Calculated properties

Task: estimate the PBEsol result for orthorhombic CsKC₂ (010) (Pnma, #62) (t_film = 8.8 Å).
Answer: ionization potential (IP) 3.36 eV

Q: What does HSE06 give for monoclinic Ag₂CdSiS₃Se (010) (Cm, #8) (t_film = 11.7 Å)?
A: The mean NN distance is 2.292 angstrom, the distance between the top and bottom atomic planes of the slab is 11.60 angstrom and the minimum distance between any two atoms is 2.059 angstrom.

Task: estimate the r²SCAN+D3(BJ) result for triclinic In₂Ga₂Se₃Te (P1, #1).
Answer: lattice parameter along the a axis 3.972 angstrom, lattice parameter b 6.900 angstrom and unit cell dimension c 8.639 angstrom

Q: What does mBEEF give for monoclinic CdZn₂Se₃ (010) (Cc, #9) (t_film = 18.4 Å)?
A: The ionization potential (IP) is 6.11 eV.

Q: What does HSE06 give for chromium on the lead site (Cr_Pb) in alpha-plumbic oxide (Pbcn, #60) (site fraction 1/8) (remark: doubtful: it includes the strain energy of another functional's geometry)?
A: The substitutional energy is -0.94 eV.

Q: What does r²SCAN+D4 give for chlorine on the tellurium site (Cl_Te) (site 6 of 7) in rhombohedral Mg₂Cd₅Te₇ (R3m, #160) (site fraction 1/21)?
A: The computed max. energy gap near E_F is 1.118 eV and the computed HOMO-LUMO energy gap ΔE_HL is 0.000 eV.

When bulk Ta (Im-3m) is measured, the band gap is 0 eV (a metal, no gap).
Q: What does LDA give for cubic elemental tantalum (311) (Im3̄m, #229) (t_film = 6.4 Å)?
A: The computed band gap E_g is 0.00 eV.

Measurements on undoped BaTiO3 (P4mm) find a band gap of 3.2 eV.
Q: What does HSE06 give for a neutral oxygen vacancy (V_O) (next to 1 Ti) in tetragonal barium metatitanate (cell size N_atoms = 30) (remark: doubtful: the moment doesn't fit the electron count, so bands are partly filled on this k-mesh)?
A: The computed max. energy gap near E_F is 3.010 eV, the computed HOMO-LUMO energy gap ΔE_HL is 0.000 eV, the net μ_spin per cell is 1.499 μ_B and the maximum local spin moment is 0.182 μ_B.

Q: What does r2SCAN give for trigonal V₃CrAl₂C₂ (112̄0) (P3m1, #156) (t_film = 5.7 Å) (remark: doubtful)?
A: The computed band gap E_g is 0.00 eV.

Task: estimate the r2SCAN result for tetragonal Ru₃RhAl₄ (100) (I4/mmm, #139) (t_film = 8.4 Å).
Answer: mean NN distance 2.559 angstrom, distance between the top and bottom atomic planes of the slab 6.319 angstrom and minimum distance between any two atoms 2.547 angstrom

Task: estimate the SCAN result for Bi2Pd (Pa-3).
Answer: D(E) averaged from about 0.4 eV below to about 0.4 eV above E_F 0.431 states/eV per atom

Task: estimate the PET-OMat-S (machine-learned potential) result for monoclinic CePd₂Al₇In (Cm, #8).
Answer: transverse acoustic velocity v_T in polycrystalline form 2.772 km/s and Debye temperature (elastic) 347.8 K